{"formula": "KAgSe", "sg": "P4/nmm", "xc": "AMSET without the carriers' screening of phonons (r²SCAN's bands fitted to HSE06's, with spin-orbit coupling)", "AMSET hole drift mobility at T = 600 K [cm²/Vs]": 3, "maximum p-type power factor at 600 K from AMSET [μW/(cm K²)]": 5.7, "Seebeck coefficient calculated with AMSET at 600 K and a hole concentration of 10¹⁹ cm⁻³ [μV K⁻¹]": 443, "peak p-type ZT at 600 K with an assumed lattice thermal conductivity": 0.23, "hole mobility μ_h at 600 K along the second-highest-mobility axis (AMSET) [cm²/Vs]": 5, "inverse hole lifetime due to polar phonons in the impurity-free crystal at 600 K [per ps]": 494.5}
{"formula": "forsterite (Mg2SiO4)", "measured": "optical gap = 8.4 eV (optical absorption and reflectivity)", "xc": "HSE06", "calculated lowest direct bandgap [eV]": 6.70}
{"formula": "ScNi2Ge", "sg": "Fm-3m, no. 225", "xc": "r2SCAN", "mean atomic volume [Å³ per atom]": 13.3}
{"formula": "MgGa2Te4", "sg": "I-4, no. 82", "case": "temperature: 300", "xc": "r²SCAN+rVV10", "κ_L along the highest-κ direction at 300 K (r2SCAN, BTE) [W/m·K]": 5.06, "isotope-pure κ_ph at T = 300 K, averaged over directions (BTE, r2SCAN) [W/m·K]": 4.23, "four-phonon contribution to the total scattering rate of heat-carrying phonons at 300 K (BTE, r2SCAN) [%]": 8.0, "thermal-conductivity-weighted median phonon mean free path at 300 K from r2SCAN BTE calculations [nm]": 76.5, "a-axis lattice thermal conductivity at 300 K (r2SCAN, phonon BTE) [W/m·K]": 3.68, "b-axis lattice thermal conductivity at 300 K from the Boltzmann transport equation with r2SCAN [W/m·K]": 3.68}
{"formula": "TbScTe", "sg": "P4/nmm, no. 129", "xc": "r²SCAN+rVV10, from the optical spectrum", "Drude plasma energy ħω_p [eV]": 2.94}
{"formula": "Zr3TiSn4O12", "sg": "Pm", "xc": "r²SCANh", "calculated E_gap with SO coupling [eV]": 3.30, "crystallographic density D_x [g/cm³]": 5.83, "formation energy with respect to competing phases [meV per atom]": 157}
{"formula": "zircon (ZrSiO4)", "measured": "density = 4.7 g/cm³ (zircon, mineral)", "xc": "r²SCAN+rVV10", "crystallographic density D_x [g/cm³]": 4.66, "formation energy with respect to competing phases [meV per atom]": -51, "cohesive energy (E_coh) [eV/atom]": 7.18}
{"formula": "Ho4Sb3Te", "sg": "Pm-3m, no. 221", "xc": "r2SCAN", "r2SCAN square-wire resistivity ρ (w = 8 nm, T = 300 K) [μΩ cm]": 41.3}
{"formula": "AlSiS", "sg": "R-3m, no. 166", "xc": "first-order quasi-harmonic phonons in HSE06+D3 (with r²SCAN's k-mesh correction)", "B_Reuss at 300 K from HSE06 [GPa]": 41.0, "quasi-harmonic atomic volume at 300 K (HSE06) [Å³ per atom]": 20.79, "degree of cancellation of the positive part of the thermal expansion by negative-γ phonon modes at 300 K with the HSE06 hybrid functional [%]": 21, "minimum linear thermal expansion coefficient over all directions at 300 K (HSE06) [ppm/K]": 3.6, "HSE06 maximum directional coefficient of thermal expansion at 300 K [ppm/K]": 6.2}
{"formula": "Sr7In3N2(1 5 1) surface", "sg": "Cmmm, no. 65", "xc": "PBEsol", "surface energy per unit area [J m-2]": 0.64}
{"formula": "BaMnTeO6", "sg": "P312, no. 149", "xc": "Boltzmann equation in the hybrid HSE06", "fractional contribution of the wave-like channel to κ_ph at T = 300 K (BTE, HSE06 force constants) [%]": 1.66, "mode-averaged phonon linewidth normalized by frequency at 300 K with the HSE06 hybrid functional [%]": 0.8}
{"formula": "AuScS2", "sg": "R-3m, no. 166", "case": "temperature: 900, bands: hse06, doping: 19", "xc": "Boltzmann transport at a constant relaxation time (r²SCAN's bands fitted to HSE06's, with spin-orbit coupling)", "S (p = 10¹⁹ cm⁻³, T = 900 K, constant τ) [μV K⁻¹]": 369, "transport effective mass at a hole density of 10¹⁹ cm⁻³ and 900 K [m0]": 0.56, "Fermi surface complexity factor at a hole concentration of 10¹⁹ cm⁻³ and 900 K": 1.1, "p-type PF_max (900 K, τ = 10 fs) [μW/(cm K²)]": 26.2, "maximum p-type power factor along the best axis at 900 K (τ = 10 fs) [μW/(cm K²)]": 35.3, "p-type PF_best/PF_worst at 900 K and the optimal doping for the best axis": 1.6}
{"formula": "zircon-type ScVO4", "sg": "I41/amd", "measured": "optical gap = 3.49 eV (77 K, lowest band of the luminescence excitation spectrum)", "xc": "an optimally tuned hybrid", "calculated band gap [eV]": 4.58}
{"formula": "AlNbO4", "sg": "P2/c", "xc": "r2SCAN", "bulk elastic modulus [GPa]": 219}
{"formula": "Sc6S5", "sg": "C2/m, no. 12", "xc": "r2SCAN", "crystallographic density D_x [g/cm³]": 3.48, "formation energy with respect to competing phases [meV per atom]": 4, "cohesive energy (E_coh) [eV/atom]": 5.45, "DOS at the Fermi level [per eV per atom]": 0.44}
{"formula": "Fe3Al2Ge", "sg": "P-3m1, no. 164", "case": "double counting: fixed, bands: r2scan, kelvin: 600, wavelength: 5000", "xc": "r²SCAN+DMFT at 600 K with a fixed double counting, paramagnetic, from the conductivity under 0.5 eV", "DMFT plasma frequency from the optical conductivity below 0.5 eV [eV]": 4.34}
{"formula": "Mg3SeS2", "sg": "C2/c", "case": "temperature: 300", "xc": "derived from AMSET without the carriers' screening of phonons (r²SCAN's bands fitted to HSE06's, with spin-orbit coupling), and from the phonons' Boltzmann equation (r²SCAN)", "peak p-type ZT at 900 K with the lattice thermal conductivity scaled from 300 K": 0.411}
{"formula": "rock-salt NiO", "case": "temperature: 300", "measured": "thermal conductivity = 0.37 W/(cm K) (single crystal, 310 K), thermal conductivity = 0.4 W/(cm K) (273 K)", "xc": "r²SCAN+U", "remark": "without scattering by spins", "lattice thermal conductivity along the most conductive direction at 300 K (BTE, r2SCAN+U) [W/m·K]": 42.14, "r2SCAN+U BTE mean phonon thermal conductivity at 300 K neglecting phonon-isotope scattering [W/m·K]": 43.85, "lattice thermal conductivity along the a axis at 300 K from the Boltzmann transport equation with r2SCAN+U [W/m·K]": 42.14, "lattice thermal conductivity along the b axis at 300 K (BTE, r2SCAN+U) [W/m·K]": 42.14, "c-axis lattice thermal conductivity at 300 K from the Boltzmann transport equation with r2SCAN+U [W/m·K]": 42.14}
{"formula": "Au2(SeO3)2(SeO4)", "sg": "Cmc2_1, no. 36", "xc": "HSE06", "calculated band gap [eV]": 2.67}
{"formula": "cubic Laves phase HfMo2", "xc": "r²SCAN+rVV10", "bulk elastic modulus [GPa]": 209}
{"formula": "CuGaGeS4", "sg": "I-4", "xc": "r2SCAN", "high-frequency dielectric constant ε_∞": 6.85, "lowest optical phonon frequency at Γ [1/cm]": 96, "top of the phonon spectrum at Γ with the LO–TO correction applied [1/cm]": 411, "largest eigenvalue of the static dielectric tensor": 10.2}
{"formula": "GeS", "sg": "Cmcm", "measured": "GeS (alpha-SnS type, Pnma): bulk modulus = 40.7 GPa", "xc": "r²SCAN+rVV10", "bulk elastic modulus [GPa]": 29}
{"formula": "Fe2Zn", "sg": "P-3m1, no. 164", "xc": "r²SCAN+rVV10", "crystallographic density D_x [g/cm³]": 8.22, "formation energy with respect to competing phases [meV per atom]": 41, "cohesive energy (E_coh) [eV/atom]": 3.82, "DOS at the Fermi level [per eV per atom]": 0.51}
{"formula": "HfMoZn4", "sg": "F-43m, no. 216", "xc": "r2SCAN", "mean atomic volume [Å³ per atom]": 14.7}